DFT results

## Au2 Br5 I3 Tl2 [No. 1], -1.5% biaxial strain in the (001) plane
rVV10 results
calculated band gap: 0.26 eV

## cubic perovskite KTaO₃, +1.8% shear strain between [001] and [110]
DD-RSH-CAM results
calculated band gap: 4.57 eV
experiment: unstrained KTaO3 (Pm-3m): band gap 3.5 eV (powder, diffuse reflectance)

## Pt1 S2 Se2 Sn1 [No. 5]
HISS results
calculated band gap: 0.57 eV

## ScZnGa5 [P4/mmm]
DFT (r2SCAN) results
calculated band gap: 0.00 eV

## Co1 Rh3 [No. 221]
hybrid DFT (HSE06) results
calculated band gap: 0.00 eV

## Au1 Cs2 Cu1 I6 [No. 139]
PBE0 results
calculated band gap: 2.13 eV

## Ba2 Ir1 O4 [No. 139], +0.5% biaxial strain in the (110) plane
hybrid DFT (HSE06) results
calculated band gap: 0.00 eV
experiment: Ba2 Ir1 O4 (I4/mmm): band gap 0.11 eV (film, 295 K, optical absorption edge)

## Ba1 Pb3 Se4 [No. 65]
MN15 results
calculated band gap: 2.52 eV

## Ge4 S5 Se3 [No. 6]
r2SCAN+D3(BJ)-ATM+SOC results
calculated band gap: 0.20 eV

## SnCdS2 [P-3m1]
DFT (r2SCAN) results
remark: doubtful
calculated band gap: 0.37 eV

## La2RhNi2 [Immm]
DFT (r2SCAN) results
calculated band gap: 0.00 eV

## Li2 S1 Te3 Tl2 [No. 5]
optB88-vdW results
calculated band gap: 0.59 eV

## Ba1 F6 Ti1 [No. 166], +2.4% uniaxial strain along [11-20], other dimensions held
evGW@r2SCAN results
calculated band gap: 10.85 eV

## Cu2 S4 V1 [No. 111], +2.4% biaxial strain in the (001) plane, other dimensions held
optB88-vdW results
calculated band gap: 0.00 eV

## Al1 Li1 Mo1 Os1 [No. 216]
mBEEF results
calculated band gap: 0.00 eV

## Br2 Cl4 In1 Li1 Na2 [No. 1], -1.6% uniaxial strain along [100]
DFT (r2SCAN) results
calculated band gap: 3.95 eV

## As1 Ga1 S1 Se3 [No. 1]
DSH results
calculated band gap: 2.36 eV

## Ti4W3Al [Pmmm]
DFT (r2SCAN) results
calculated band gap: 0.00 eV

## K2 Li1 Na1 S1 Se1 [No. 25], -0.5% biaxial strain in the (100) plane
HSE12s results
calculated band gap: 3.51 eV

## HfMo3C4 [Cmmm], on the lattice of HfTa3C4
HISS results
calculated band gap: 0.00 eV

## Ta1 Zn2 [No. 71], on the lattice of TaPd2
rVV10 results
calculated band gap: 0.00 eV

## Ca1 Hg1 Se2 [No. 166]
PBE0 results
calculated band gap: 1.98 eV

## Al1 Nb6 Pt1 [No. 200]
PBEsol+DMFT results
calculated band gap: 0.00 eV

## Ga3 In1 S6 [No. 146]
r2SCANh results
calculated band gap: 1.50 eV

## Ag2 Ge1 Mg1 S4 [No. 111]
MGGAC results
calculated band gap: 1.29 eV

## O1 Pb2 Se1 [No. 122]
PBE0 results
calculated band gap: 1.33 eV

## Al1 N2 Sc1 [No. 123], at 6 GPa
DFT (LDA) results
calculated band gap: 0.46 eV

## Ga3 Ge2 O14 Sb1 Sr3 [No. 150], -1.5% biaxial strain in the (0001) plane
evGW@r2SCAN results
calculated band gap: 6.32 eV

## Al1 Mo1 Ti2 [No. 123]
SCAN+rVV10 results
calculated band gap: 0.00 eV

## GaPbIO6 [P312], +0.5% biaxial strain in the (0001) plane
evGW0@r2SCAN results
calculated band gap: 4.26 eV

## Ag1 Au1 I2 [No. 194]
optB86b-vdW results
calculated band gap: 0.83 eV

## Cd4 Mg1 S4 Se1 [No. 160], +2.4% biaxial strain in the (11-20) plane
DSH results
calculated band gap: 2.11 eV